Simulation summary

formula, space group, system, method, remark, result, lab value
NaKNbSe2, P3m1, -, DFT-LDA, -, density of states within about 0.2 eV of the Fermi level 0.527 states/eV per atom, -
CoFeNi₃Pt₃, No. 115, -, DFT (PBEsol), -, density of states within about 0.2 eV of the Fermi level 1.208 states/eV per atom; spin polarisation near the Fermi level -67.96 %; largest spin moment on one atom 3.020 μB, -
ordered W₀.₅Mo₀.₅Si₂, No. 12, +4.5% [001]/[010] shear strain, DFT-LDA, -, density of states within about 0.2 eV of the Fermi level 0.085 states/eV per atom; energy relative to the unstrained cell 17.66 meV/atom; shear stress 9.505 GPa, -
B20 MnSi, -, -, r2SCAN+rVV10, -, density of states within about 0.2 eV of the Fermi level 0.311 states/eV per atom; spin polarisation near the Fermi level -31.24 %; largest spin moment on one atom 2.218 μB, "ordered moment = 0.4 μB (cubic B20, for Mn, 0 K)"
ordered W₀.₅Mo₀.₅, No. 40, biaxially strained by +1.2% in the (010) plane, optB88-vdW, -, density of states within about 0.2 eV of the Fermi level 0.512 states/eV per atom, -
NbO₆Zr₂, No. 164, -, r2SCAN meta-GGA, -, density of states within about 0.2 eV of the Fermi level 0.667 states/eV per atom, -
Ni₂PdPt, No. 12, -, WC, -, density of states within about 0.2 eV of the Fermi level 1.470 states/eV per atom; mean Fermi velocity 2.619 10⁵ m/s; spin polarisation near the Fermi level -70.03 %; largest spin moment on one atom 0.827 μB, -
N₃NbTaTi, No. 44, biaxially strained by +3.6% in the (010) plane, r2SCAN meta-GGA, -, "density of states within about 0.2 eV of the Fermi level 0.311 states/eV per atom; energy relative to the unstrained cell 46.72 meV/atom; mean in-plane stress, positive in tension 18.93 GPa", -
WMoGe2Si2, Cm, +2.4% biaxial strain in the (010) plane, LDA (VWN), -, density of states within about 0.2 eV of the Fermi level 0.219 states/eV per atom, -
Al₂NP, No. 123, -, DFT-LDA, -, density of states within about 0.2 eV of the Fermi level 0.142 states/eV per atom, -
CaGe2, P63mc, -, DFT (PBEsol), -, density of states within about 0.2 eV of the Fermi level 0.121 states/eV per atom, -
Ba₂C, No. 166, -, PBE+D3(BJ), doubtful, density of states within about 0.2 eV of the Fermi level 0.920 states/eV per atom, -